Crystal  Symmetry  System  measured  Functional  Remark  Result
In4AsN3  P-43m, no. 215  tin replacing nitrogen (SnN), 1 out of 12  -  PET-OMat-S (machine-learned potential)  -  substitution energy 0.51 eV
ZrTiO4 (zirconium titanate)  P21, no. 4  bismuth replacing titanium (BiTi), 1 out of 4  -  LAK  -  net spin moment of the cell 0.994 μB; largest spin moment on one atom 0.166 μB
AlBN2 (010)  Cm, no. 8  d_slab = 4.1 Å  -  DFT-PBEsol  -  ionization potential 4.91 eV
Nb2AsP  Imm2, no. 44  -  -  optB88-vdW  doubtful  density of states within about 0.2 eV of the Fermi level 0.189 states/eV per atom; mean Fermi velocity 3.047 10⁵ m/s
SnGe3Si8  P3m1, no. 156  neutral vacant germanium site (VGe) (site 2 of 3), 36-atom cell, chemical potentials of the pure elements  -  PET-OMat-S (machine-learned potential)  -  formation energy 3.48 eV
germanium-III (001)  -  slab thickness 8.9 Å, H-passivated  -  DFT-PBE  -  surface energy relative to the bulk and H2 molecules 0.486 J/m²
Ga2PAs  Cm, no. 8  -  Ga2PAs (alloy, F-43m): band gap 2.0 eV (300 K)  revPBE  -  calculated band gap 1.05 eV
Ga3Al4PAs6  Cm, no. 8  -  -  DFT-HSE06  -  calculated widest gap near the Fermi level 1.845 eV; calculated gap between filled and empty levels 1.845 eV
GeSiO4  C2221, no. 20  -  -  rSCAN  -  calculated band gap 5.08 eV
Heusler MnNi2Sn (110)  -  d_slab = 4.2 Å  -  PET-OMat-S (machine-learned potential)  -  surface energy 1.25 J/m²
MoSSe  P-6m2  neutral Mo vacancy (next to 6 Se), 24-atom cell  -  r²SCAN+D3(BJ)  -  mean outward shift of the defect site's first shell of neighbours -0.067 Å; largest shift of a host atom 0.067 Å
tetragonal hafnium oxide  -  nitrogen replacing oxygen (NO), 1 out of 16  -  DFT-r2SCAN  -  net spin moment of the cell 0.999 μB
HfNbTi2O8  P422  -  -  DFT-PBEsol  doubtful  density of states within about 0.4 eV of the Fermi level 0.317 states/eV per atom; spin polarisation near the Fermi level 61.75 %
FeNiSi4 (11-20)  R-3m, no. 166  d_slab = 5.7 Å  -  DFT-PBE  doubtful  mean distance to the nearest neighbour 2.309 Å; distance between the film's outermost nuclei 3.916 Å; shortest distance between two atoms 2.279 Å
SnHfSiO6  P2, no. 3  -  -  MACE-MPA-0 (machine-learned potential)  -  highest zone-centre vibration of the computed cell 957.2 cm⁻¹
WMoSi4 (100)  C2/m, no. 12  d_slab = 11.7 Å  -  DFT (LDA)  -  work function 4.61 eV
rock-salt scandium antimonide (001)  Fm-3m, no. 225  d_slab = 5.9 Å  -  PET-MAD-S 1.6 (machine-learned potential)  -  surface energy 0.58 J/m²
GeSi4C  Imm2  (010) surface, 5.5 Å film  -  DFT-r2SCAN  -  work function 4.90 eV
rhombohedral chromium tribromide  -  sheet, 2-layer slab  -  DFT-r2SCAN  -  largest spin moment on one atom 3.045 μB
HfMoCN  P3m1, no. 156  oxygen replacing nitrogen (ON), 1 out of 9  -  DFT-r2SCAN  -  substitution energy -1.84 eV
cotunnite-type CaH2  Pnma  Cu substituting for Ca, 1 in 8  -  DFT-PBE  -  net spin moment of the cell 0.907 μB; largest spin moment on one atom 0.288 μB
YPtSb (yttrium platinum antimonide)  F-43m, no. 216  -  band gap 0.16 eV (high-temperature resistivity)  DFT-HSE06  -  calculated band gap 0.78 eV
Pb3Sn2Se4S  Cm  -  -  DFT-r2SCAN  doubtful  hole mass (harmonic mean over directions) 0.115 m_e
AlAs (aluminum arsenide)  -  (110) surface, d_slab = 14.1 Å  -  MACE-MPA-0 (machine-learned potential)  -  surface energy 0.65 J/m²
InGaSe2  P3m1, no. 156  sheet, 2-layer slab  -  HSE06+D3(BJ)  -  calculated smallest direct gap 1.840 eV
InCl (indium(I) chloride)  Cmcm, no. 63  (100) surface, d_slab = 8.6 Å  -  HSE06@PBE  -  ionization potential 5.55 eV
alpha-tin  -  -  -  DFT-PBE  doubtful  density of states within about 0.2 eV of the Fermi level 0.058 states/eV per atom
A-type Lu2O3  P-3m1  -  Lu2O3 (C-type cubic (bixbyite), Ia-3): formation enthalpy -1880 kJ/mol (298 K)  DFT-r2SCAN  doubtful: it includes the strain energy of another functional's geometry  formation energy -3.77 eV per atom
CSi3  Pm, no. 6  neutral oxygen at an interstitial site (O_i), 24-atom supercell  -  DFT-PBEsol  -  largest shift of a host atom 0.651 Å
CsRbTeSe4  Cm, no. 8  -  -  SevenNet-0 (machine-learned potential)  doubtful: it relaxed to a cell whose proportions differ from the given one's by over 8%  elastic Debye temperature 95.97 K
A-type lanthanum oxide (0001)  -  d_slab = 18.1 Å  -  DFT-PBEsol  -  mean distance to the nearest neighbour 2.416 Å; distance between the film's outermost nuclei 16.26 Å; shortest distance between two atoms 2.337 Å
Ni3S2  -  (10-11) film, about 12 Å thick, with Al for the outermost Ni  -  r²SCAN+rVV10  -  work function 5.32 eV